Within r2SCAN, Rb4SiCN4 [C2/m] is found to have a mean electron effective mass of 0.62 m_e.
Within r²SCAN+D3(BJ), ZnMgSi2As4 [Pc] (remark: doubtful: it includes the strain energy of another functional's geometry) is found to have an energy of mixing from MgSiAs2 and ZnSiAs2 in the Pna21 structure of 9.688 meV/atom.
HgAg2SiSe3Te [Cm] was studied in PET-OMat-S (machine-learned potential), where its lowest optical phonon at the zone centre (negative if imaginary) equals 22.03 cm⁻¹.
Within r²SCAN+D3(BJ), quartz-type GeO2 (+3% biaxial strain parallel to (0001), zero out-of-plane strain) (remark: without LO-TO splitting) is found to have a highest zone-center phonon frequency of 948 cm-1. In experiments on unstrained GeO2 (P3121), the highest zone-centre phonon is 960 cm⁻¹ (Raman).